r2SCAN predicts that Y4AlSe3 in Pm-3m has an atomic volume of 25 Å³ per atom.

r2SCAN+U gives V7(PO4)6 in P-1 an atomic volume of 11 Å³ per atom.

r2SCAN predicts that V2Ru3Be in P-3m1 has an atomic volume of 13 Å³ per atom.

r2SCAN gives Ag<sub>16</sub>Cd<sub>8</sub>RhSi<sub>7</sub>O<sub>32</sub> in P1 an atomic volume of 13 Å³ per atom.

r2SCAN predicts that ThGa<sub>2</sub> in P6/mmm has an atomic volume of 22 Å³ per atom. As measured, it has a volume of 22.17 Å³/atom (diffraction).

r2SCAN gives ilmenite AgSbO<sub>3</sub> an atomic volume of 14 Å³ per atom. Experiment gives AgSbO3 (Fd-3m) a volume of 13.44 Å³/atom (298 K, diffraction).

r2SCAN+rVV10 gives Rb<sub>2</sub>NaInCl<sub>6</sub> in Fm-3m an atomic volume of 28 Å³ per atom.

r2SCAN gives CaAg<sub>2</sub>Zn<sub>3</sub> in P6/mmm an atomic volume of 18 Å³ per atom.

r2SCAN predicts that CsSrI3 in Cmcm has an atomic volume of 49 Å³ per atom.

r2SCAN predicts that MnP2 in Pnnm has an atomic volume of 14 Å³ per atom.

r2SCAN predicts that HfN in P63/mmc (no spin) has an atomic volume of 12 Å³ per atom. As measured, HfN (Fm-3m) has a volume of 11.53 Å³/atom (diffraction).

r2SCAN predicts that Ca<sub>2</sub>V<sub>3</sub>O<sub>8</sub> in C2/m has an atomic volume of 12 Å³ per atom.

r2SCANh gives Ca<sub>23</sub>GaSn<sub>4</sub>O<sub>32</sub> in Cm an atomic volume of 14 Å³ per atom.

r2SCAN gives MnCo<sub>5</sub>Ga<sub>4</sub> in R-3m an atomic volume of 12 Å³ per atom.

HSE06 gives InV<sub>2</sub>O<sub>6</sub> in C2/m an atomic volume of 11 Å³ per atom.

r2SCAN gives Ag<sub>3</sub>BiSe<sub>3</sub> in R3c an atomic volume of 25 Å³ per atom.

vdW-DF-cx gives Sc<sub>2</sub>GeTe<sub>4</sub> in R-3m an atomic volume of 28 Å³ per atom.

r2SCAN predicts that Ba<sub>3</sub>Pd<sub>2</sub>Zn<sub>7</sub> in I4/mmm has an atomic volume of 27 Å³ per atom.

r2SCAN gives SrCaSn<sub>2</sub> in Pmma an atomic volume of 33 Å³ per atom.

r2SCAN+rVV10 predicts that CsYbS<sub>2</sub> in P6<sub>3</sub>/mmc has an atomic volume of 28 Å³ per atom.

r2SCAN+rVV10 gives Ta<sub>5</sub>W<sub>2</sub> in R-3m an atomic volume of 17 Å³ per atom.

r2SCAN predicts that Cs<sub>3</sub>ScSe<sub>3</sub> in C2/m has an atomic volume of 42 Å³ per atom.

HSE06 gives AgCuZnGeTe<sub>4</sub> in I-4 an atomic volume of 29 Å³ per atom.

r2SCAN+U predicts that Sr<sub>2</sub>MoO<sub>4</sub> in Cmce has an atomic volume of 14 Å³ per atom.